{"formula": "γ-GaSe", "sg": "R3m", "xc": "rev-vdW-DF2", "volume [Å³ per atom]": 24.8, "lab value": "GaSe (P63/mmc): volume 24.13 Å³/atom (diffraction)"}